{"compound": "NiFe2", "space_group": "Fm-3m", "method": "RPBE", "net magnetic moment μ [Bohr magnetons per atom]": 2.20}
{"compound": "BiCu2Au2Sb", "space_group": "I4mm, #107", "method": "DFT-PBEsol", "c-axis resistivity scaling figure of merit (ρ0λ) [10⁻¹⁶ Ω m²]": 10.74}
{"compound": "ordered Si0.5Ge0.5", "space_group": "P63/mmc, #194", "system": "+1.2% uniaxial strain along [11-20]", "method": "DFT-PBEsol", "remark": "doubtful: the gap is so narrow that the bands may be inverted", "mh* (harmonic average over directions) [m_0]": 0.171}
{"compound": "CoCrO3", "space_group": "R3c, #161", "method": "PET-OMat-S (machine-learned potential)", "remark": "not the ground state", "C44 [GPa]": 140.8, "polycrystalline Poisson's ratio ν (Hill average)": 0.251, "longitudinal sound speed in the polycrystalline material [km/s]": 7.899, "vt (polycrystal) [km/s]": 4.556, "Debye temperature derived from elastic moduli [K]": 712.9}
{"compound": "rhombohedral In2O3", "system": "+1.2% biaxial strain in the (0001) plane", "method": "LAK", "V/N [A^3/atom]": 13.3, "experimental value": "unstrained In2O3 (R-3c): volume = 12.61 Å³/atom (diffraction)"}
{"compound": "HfTi3O8", "space_group": "R-3m", "system": "on the lattice of HfZr3O8", "method": "DFT-PBEsol", "conduction-band effective mass [m_0]": 1.22}
{"compound": "Co3InN", "space_group": "Pm-3m", "method": "PET-OMat-S (machine-learned potential)", "heat of formation [eV per atom]": -0.07}
{"compound": "CoFe7", "space_group": "Pmmm, #47", "method": "DFT-PBE", "remark": "doubtful", "heat of formation [eV per atom]": 0.09}
{"compound": "SbVC2", "system": "2D sheet", "method": "DFT-PBEsol", "unit-cell parameter a [angstrom]": 3.264, "average nearest-neighbor distance [angstrom]": 1.991, "thickness excluding van der Waals radii [angstrom]": 3.396}
{"compound": "KGe2Br5", "space_group": "I4/mcm, #140", "method": "DFT-PBE", "heat of formation [eV per atom]": -0.96}
{"compound": "kieserite (MgH2SO5)", "method": "DFT-PBEsol", "lowest Γ-point phonon frequency excluding acoustic modes (imaginary reported as negative) [cm-1]": 73.53}
{"compound": "TiHfMgSrO6", "space_group": "F-43m, #216", "system": "at 4 GPa", "method": "DFT-PBEsol", "V/N [A^3/atom]": 12.1}